Calculated properties

Compound, Symmetry, Case, Theory, Volume [Å³ per atom], measured
I4 S1 Sb4 Se3, Pm, uniaxial [100] strain of +2%, PBE+D3(BJ), 30.6, -
AlB3P4, P-43m, +4.5% uniaxial strain along [111], MACE-MPA-0 (machine-learned potential), 13.7, -
Ba6 O2 Sn1 Zr1, P4/mmm, -, PET-MAD-S 1.6 (machine-learned potential), 33.2, -
TiMo4, R-3m, -, r²SCAN, 16.2, -
La1 Lu1 O3, C2/m, -, MACE-MPA-0 (machine-learned potential), 14.8, -
TeMoO6, P4/mmm, at 2.5 GPa, r²SCAN, 13.3, -
CdHgSSe, R3m, +0.8% uniaxial strain along [0001], DFT-LDA, 26.2, -
Ni5 Pt1, Cmmm, uniaxial [001] strain of +1%, MEAM (force field), 11.6, -
Al1 As2 Ga1, Pmc2₁, -, r²SCAN, 22.8, -
AlSb, F-43m, +0.8% uniaxial strain along [110], PET-MAD-S 1.6 (machine-learned potential), 29.7, unstrained AlSb (F-43m): volume = 28.86 Å³/atom (diffraction)
ZrTi3O8, C222, -2.4% uniaxial strain along [001], GFN1-xTB (tight binding), 10.8, -
Ge2 S1 Se1, R-3m, pressure: 6 GPa, r²SCAN, 19.3, -